First-principles data

Co₃RuTa₂ (R-3m) | DFT-PBEsol | cell volume per atom 12.9 Å^3/atom
PbS₂ (lead(IV) sulfide) (P4₂/nmc) | DFT (LDA) | cell volume per atom 24.3 Å^3/atom
Mg₄Ti₅ (I4/mmm) | MACE-MPA-0 (machine-learned potential) | cell volume per atom 19.1 Å^3/atom
Al₄AsGa₄PSb₆ (Cm) | PET-OMat-S (machine-learned potential) | cell volume per atom 28.3 Å^3/atom
HfN₇Nb₅V (I4mm) | DFT (r2SCAN) | cell volume per atom 10.7 Å^3/atom
MnF₃ (manganese(III) fluoride) (C2/c), FM configuration | vdW-DF-cx+U (remark: doubtful: it relaxed to a cell whose proportions differ from the given one's by over 8%) | cell volume per atom 12.5 Å^3/atom; vs lab value: MnF3 (C2/c): volume = 12.55 Å³/atom (diffraction)
CuH (P63mc), -1.2% biaxial strain in the (0001) plane | DFT (LDA) | cell volume per atom 7.4 Å^3/atom; vs lab value: unstrained CuH (P63mc): volume = 8.36 Å³/atom (diffraction)
GeSiV₆ (Pm-3), at p = 6 GPa | DFT-PBEsol | cell volume per atom 12.5 Å^3/atom
S₃Se₅Sn₂W₂ (P3m1) | rev-vdW-DF2 | cell volume per atom 22.2 Å^3/atom
Ru5CoNi2 (I4/mmm) | PET-OMat-S (machine-learned potential) | cell volume per atom 12.8 Å^3/atom
Ga₅H₉ (I4mm), at p = 2 GPa | r²SCAN+D3(BJ) | cell volume per atom 13.4 Å^3/atom
rock-salt indium arsenide (Fm-3m) | GFN1-xTB (tight binding) | cell volume per atom 19.5 Å^3/atom; vs lab value: InAs (F-43m): volume = 27.79 Å³/atom (diffraction)
In₄Sc (P2₁/m) | DFT-PBEsol | cell volume per atom 22.8 Å^3/atom
O₆Pb₂RuTa (P4/mmm) | MS2 | cell volume per atom 12.9 Å^3/atom
CdMg₄Se₈Zn₃ (C2), +4.5% axial strain in the [001] direction | hybrid DFT (HSE06) | cell volume per atom 25.7 Å^3/atom
SSn₅Te₄ (R-3m), at p = 2 GPa | N12 | cell volume per atom 28.5 Å^3/atom